{"formula": "2H-tin(IV) sulfide", "sg": "P3̄m1", "case": "[112̄0]–[0001] shear strain: +0.75%", "xc": "MACE-MPA-0+D3(BJ) (machine-learned potential)", "remark": "without LO-TO splitting", "highest phonon wavenumber at q = 0 (without LO–TO splitting) [cm⁻¹]": 320, "experiment": "unstrained SnS2 (P-3m1): highest zone-centre phonon 339 cm⁻¹ (single crystal, room-temperature far-infrared reflectivity)"}